Simulation summary

Task: estimate the PET-OMat-S (machine-learned potential) result for Li2S [Fm-3m] (remark: without LO-TO splitting).
Answer: ω_max(Γ) 374 cm-1
In the lab, Li2S (Fm-3m) shows a highest zone-centre phonon of 373 cm⁻¹ (powder, Raman spectroscopy).

Q: What does PBEsol give for PdFeCo3Ni3 [P4mm, no. 99] (remark: doubtful)?
A: The total magnetic moment per atom is 1.27 μ_B/atom.

Task: estimate the PBEsol result for ZnGeN2 [R-3m].
Answer: lowest Γ-point phonon frequency excluding acoustic modes (imaginary reported as negative) 93.25 cm-1

Q: What does PBEsol give for Li4NiPdAs4 [C2/m, no. 12]?
A: The average first-shell bond length around the Li site is 3.026 Å.

Task: estimate the PBE result for ferroelectric lithium metatantalate [R3c, no. 161] (remark: doubtful).
Answer: electron band mass 1.01 mₑ

Task: estimate the revPBE result for LaZnSn [Ima2, no. 46] (uniaxial ε_[010] = +1.6%, ε_⊥ = 0).
Answer: electronic density of states near the Fermi level (within about 0.2 eV) 0.557 states/eV per atom

Q: What does PBEsol give for Zn3S2Se [P3m1, no. 156] ((0001) in-plane biaxial strain of +3.6%)?
A: The static ε_r is 10.4.

Task: estimate the PBE result for Cd2Bi [P6_3/mmc, no. 194] (P = 6 GPa).
Answer: mean atomic volume 24.4 Å^3/atom

Task: estimate the LAK result for a 2D form of BiSbSTe2 (remark: doubtful).
Answer: electron affinity χ 5.04 eV

Q: What does PBEsol give for α-molybdenum monoboride (+3% (100) biaxial strain, out-of-plane dimension fixed)?
A: The electronic density of states near the Fermi level (within about 0.2 eV) is 0.370 states/eV per atom, the energy relative to the unstrained structure is 41.09 meV/atom and the average in-plane stress (σ_xx + σ_yy)/2 (tensile > 0) is 20.17 GPa.

Q: What does PBEsol give for L10 CoPt [P4/mmm] (no spin)?
A: The electronic density of states near the Fermi level (within about 0.4 eV) is 2.090 states/eV per atom and the energy relative to the ferromagnetically initialized state is 259.7 meV per Co atom.

Task: estimate the vdW-DF-cx result for CoCu2 [I4/mmm, no. 139] ((110) in-plane biaxial strain of +1%).
Answer: calculated band gap 0.00 eV

Task: estimate the PET-OMAD-S (machine-learned potential) result for BaSrTi2O6 [Pm] (+1.5% uniaxial strain along [100]).
Answer: energy relative to the unstrained structure 0.652 meV/atom and uniaxial stress σ (positive in tension) 1.089 GPa

Q: What does LDA give for BaSnS2 [P21/c]?
A: The directionally averaged hole effective mass (harmonic mean) is 0.397 mₑ.

Q: What does bond-order (force field) give for ordered CdSe0.5Te0.5 [R3m, no. 160] ((0001) in-plane biaxial strain of -3%)?
A: The energy relative to the unstrained structure is 11.86 meV/atom and the average in-plane stress (σ_xx + σ_yy)/2 (tensile > 0) is -2.250 GPa.

Task: estimate the HSE06 result for lead scandium tantalum oxide [P4/mmm, no. 123] (P = 2 GPa).
Answer: calculated minimum direct band gap 3.137 eV

Q: What does optB88-vdW give for TiMoN2 [Cc] (+1.5% biaxial strain in the (100) plane, other dimensions held)?
A: The electronic density of states near the Fermi level (within about 0.4 eV) is 0.408 states/eV per atom.

Task: estimate the optB88-vdW result for W2MoReS8 [Imm2, no. 44] (uniaxially strained by -1.2% along [100]).
Answer: calculated band gap 0.00 eV

Q: What does optB86b-vdW give for TiNiSi [P-62m, no. 189] (at the lattice parameters of TiNiGa)?
A: The calculated band gap is 0.00 eV.

Q: What does r²SCAN give for FeCoAs2 [Pmn2_1, no. 31] ((001) in-plane biaxial strain of +2.4%) (remark: doubtful)?
A: The electronic density of states near the Fermi level (within about 0.2 eV) is 0.326 states/eV per atom.

Q: What does mBJ give for ordered Ge0.5Sn0.5O2 [C2, no. 5] (remark: doubtful)?
A: The directionally averaged hole effective mass (harmonic mean) is 3.661 mₑ.

Task: estimate the PBE result for LiAgF2 [P4/mmm].
Answer: lattice parameter a 3.402 Å, lattice constant c 4.755 Å, density 4.610 g/cc and average nearest-neighbor distance ⟨d_NN⟩ 2.377 Å

Task: estimate the HSE06@PBE result for lonsdaleite (carbon).
Answer: calculated band gap 4.31 eV
In the lab, C (diamond, Fd-3m) shows a band gap of 5.5 eV.

Q: What does PBE give for RuPtGeSi [P2_1, no. 4] ((010) in-plane biaxial strain of -2.25%)?
A: The mean atomic volume is 14.2 Å^3/atom.